Computed values

DFT (LDA) predicts that Al5GaTe6 [Cm] has a calculated band gap E_g of 1.20 eV.
PET-OMat-S (machine-learned potential) gives RuZn2Al6 [P-62m] a B_0 of 94 GPa.
DFT (r2SCAN) predicts that ScAlSi2O7 [C2] has an average electron effective mass of 2.16 mₑ.
DFT-PBEsol predicts that AgCuHgGeSe4 [I-4] (+1% biaxial strain in the (100) plane) (remark: without LO-TO splitting) has a highest optical phonon frequency at Γ of 254 1/cm.
hybrid DFT (HSE06) gives Cu2HfS3 [C2/m] an E_f of -1.03 eV per atom.
Experimentally, HfGeO4 (I41/a) has a volume of 10.34 Å³/atom (diffraction). DFT (r2SCAN) gives hafnium germanate [I-4m2] a volume of 12.2 A^3/atom.
mBEEF gives NaLiTe [P4/nmm] a calculated band gap E_g of 3.04 eV.
WC gives K2AgSb [Cmcm] (-0.75% [100] uniaxial strain) a calculated band gap E_g of 1.15 eV.
PET-OMat-S+D3(BJ) (machine-learned potential) gives ZnIn2S2Se2 [P1] (at 6 GPa) a lowest zone-center optical phonon frequency (negative if imaginary) of 68.84 1/cm.
DFT-PBEsol predicts that caesium peroxide [Cmce] (+2.25% [010] uniaxial strain, lateral dimensions fixed) has an ε(0) of 9.9.
TPSS gives InMg [P4/mmm] an E_f of -0.11 eV per atom.
DFT-PBEsol gives CsKRb2Li4Te4 [I4mm] (biaxially strained by +0.75% in the (001) plane) a lowest zone-center optical phonon frequency (negative if imaginary) of 53.13 1/cm, an ε_∞ (isotropic average) of 4.658, a n_∞ (orientational average) of 2.158 and a linear birefringence (e-ray index minus o-ray index) of -0.090.
DFT (r2SCAN) gives RbNaIn2Br4 [P2/m] an average of the 6 shortest interatomic distances from the Rb site of 3.327 angstrom.
vdW-DF3-opt1 gives rock-salt columbium carbide (shear strain of +3.6% between the [110] and [001] directions) an average DOS within approximately ±0.2 eV of the Fermi level of 0.369 states/eV per atom, a mean Fermi velocity ⟨v_F⟩ of 7.892 10⁵ m/s, an E(ε) − E(0) of 7.520 meV per atom and a τ_shear of 6.171 GPa.
DSH predicts that K2AcLuSe4 [P2/m] has a calculated band gap E_g of 3.75 eV.
DFT-PBEsol predicts that Ir5Pt3 [P4/mmm] (at 2.5 GPa) has an average DOS within approximately ±0.2 eV of the Fermi level of 1.238 states/eV per atom.
WC gives TiAuIn [F-43m] a volume of 20.5 A^3/atom.
hybrid DFT (HSE06) predicts that Hf2ZrCN2 [P3m1] has a B_0 of 263 GPa.
DFT-PBEsol predicts that CdAl5 [P-1] (remark: doubtful: the cells may differ in a second way, such as a distortion that only some of them made, so their differences needn't come from the stated change) has a λ_e-ph of 0.513 and an electron MFP at 300 K of 13.27 nm.
MS2 predicts that Zr7In [Fm-3m] has an average DOS within approximately ±0.2 eV of the Fermi level of 1.319 states/eV per atom.
HSE12s gives Hf2NiGa3 [R-3m] a volume of 15.9 A^3/atom.
DFT-PBEsol predicts that CdAl4As4Te [R3m] (remark: without LO-TO splitting) has a highest optical phonon frequency at Γ of 363 1/cm.
DFT-PBEsol predicts that LiGaSiSe4 [I-4] has an ε(0) of 8.9.
DFT (r2SCAN) predicts that InGa2P2As [I-4m2] (at 2 GPa) has a volume of 22.3 A^3/atom.